ZrPtGe2 (Pmn21), (010) surface, 6.2 Å film
functional: PBE
near-Fermi-level density of states (DOS, window half-width ≈ 0.2 eV): 0.583 states/eV per atom

linnaeite (cobalt(II,III) sulfide)
functional: LDA
remark: doubtful: it includes the strain energy of another functional's geometry
E_f: -0.70 eV atom⁻¹
observed: formation enthalpy -347.5 kJ/mol (linnaeite, 298 K)

molybdenum(IV) selenide (P2₁/m, No. 11), sheet, 4-layer
functional: PBE+D3(BJ)
E_vac − EF: 5.05 eV
observed: MoSe2 (hexagonal monolayer, P63/mmc): work function 4.35 eV (monolayer, film, 300 K, UPS)

AlB2-type MnB2 (P6/mmm), neutral Mn vacancy, 24-atom cell
functional: revTPSS
near-Fermi-level density of states (DOS, window half-width ≈ 0.4 eV): 0.283 states/eV per atom
spin polarization ratio near the Fermi energy: 18.58 %
total magnetization of the cell: 3.751 μB
largest local spin magnetic moment μ_spin: 2.567 μB

ordered YSc₁.₅Al₀.₅N₃ (C2/m, No. 12), (010) surface plane, 9.7 Å thick film
functional: PET-OMat-S (machine-learned potential)
surface energy σ: 2.00 J m⁻²

scandium gallium oxide (ScGaO₃) (C2/m, No. 12)
functional: SevenNet-l3i5 (machine-learned potential)
lowest optical phonon frequency at Γ (imaginary shown as negative): 90.94 1/cm

gallium aluminum arsenide (Ga₂AlAs₃) (Imm2, No. 44), neutral point defect Vac_Ga, 30-atom host supercell, chemical potentials taken from the elemental phases
functional: PBE+D3
remark: doubtful: it includes the strain energy of another functional's geometry
energy of formation: 3.41 eV

ordered Na₀.₅Li₀.₅CuO₂ (P1̄, No. 2)
functional: SevenNet-l3i5 (machine-learned potential)
Voigt–Reuss–Hill shear modulus: 31.33 GPa
modulus of elasticity (Hill average): 81.35 GPa
highest Γ-point phonon frequency of the simulation cell: 610.9 1/cm
formation energy referenced to the C2/m phases of NaCuO₂ and LiCuO₂: 20.82 meV atom⁻¹
Voigt-Reuss-Hill Poisson ratio ν_VRH: 0.298
polycrystalline longitudinal elastic wave velocity vl: 5.101 km s⁻¹

B2 iron rhodium (Pm3̄m, No. 221)
functional: PW91
calculated band-gap energy: 0.00 eV

titanium (P6/mmm, No. 191), (101̄0) surface plane, 14.5 Å thick film
functional: rev-vdW-DF2
calculated band-gap energy: 0.00 eV
observed: bulk Ti (P63/mmc): band gap 0 eV (a metal, no gap)

ordered Al₀.₂₅In₀.₂₅Ga₀.₅Sb (Pm, No. 6), point defect Te_Sb (next to 2 Al, 1 Ga and 1 In), x_Te = 12.5%
functional: PBE
calculated electronic gap between occupied and empty levels: 0.000 eV

WGeSi (I4mm, No. 107)
functional: rSCAN
remark: doubtful: it includes the strain energy of another functional's geometry
E_f: -0.07 eV atom⁻¹

InSbSTe2 (R3m), P substituting for Te (next to 3 Sb), 1 in 14
functional: r2SCAN+D4
remark: doubtful: it includes the strain energy of another functional's geometry
ΔE_sub: 0.83 eV

Na₄MgTe₂Cl₂ (I4/mmm, No. 139)
functional: r²SCAN
remark: without LO-TO splitting
ω_max(Γ): 299 1/cm

rock-salt YBi (Fm-3m), (001) surface, 15.6 Å film
functional: PBEsol
surface energy σ: 0.58 J m⁻²

tantalum tungsten molybdenum selenide (TaWMo₂Se₈) (Pmm2, No. 25), neutral point defect Vac_Mo (site 1 of 2), supercell of 24 atoms
functional: PBE+D3(BJ)
near-Fermi-level density of states (DOS, window half-width ≈ 0.4 eV): 0.300 states/eV per atom